Calculated properties

crystal, symmetry, system, theory, cell volume per atom [A^3/atom], measured
3R-NbSe2, -, -, r2SCAN+rVV10, 22.2, volume = 21.62 Å³/atom (diffraction)
A15 Nb3Au, -, +1.5% biaxial strain in the (111) plane, PBEsol, 17.5, unstrained Nb3Au (Pm-3n): volume = 17.73 Å³/atom (diffraction)
MnPd2In, Fm-3m, -1.5% biaxial strain in the (001) plane, r2SCAN, 16.2, -
rocksalt ZnO, -, -0.5% uniaxial strain along [001], TPSS, 9.9, "unstrained ZnO (P63mc): volume = 11.90 Å³/atom (293 K, diffraction)"
V3Mo5, P4/mmm, at 16 GPa, PET-OMat-S (machine-learned potential), 13.9, -
LiNbO3-type MgTiO3, -, -1% biaxial strain in the (10-10) plane, rigid-ion Morse (force field), 10.2, unstrained MgTiO3 (R-3): volume = 10.25 Å³/atom (diffraction)
RhIn2, Fm-3m, -, HSE06, 21.0, -
ZrSn2O6, P-31m, -, LDA, 12.0, -
MgAuZn2, P4/mmm, -, HISS, 16.3, -
Mg3ZnSi2O8, Cm, +2% uniaxial strain along [001], r2SCAN, 8.8, -
zinc-blende GaSb, F-43m, -, r2SCAN0, 28.2, -
Ge3SeTe2, P3m1, -, LDA, 24.4, -
Ti4RhPd, P4/mmm, -2% biaxial strain in the (001) plane, AM05, 15.1, -
IrGe2, Pnnm, -, PBEsol, 16.9, -
GeSi5, P3m1, -2.25% biaxial strain in the (0001) plane, r2SCAN, 19.8, -
HfGeSe4, I41/a, +1.2% uniaxial strain along [100], r2SCAN, 22.9, -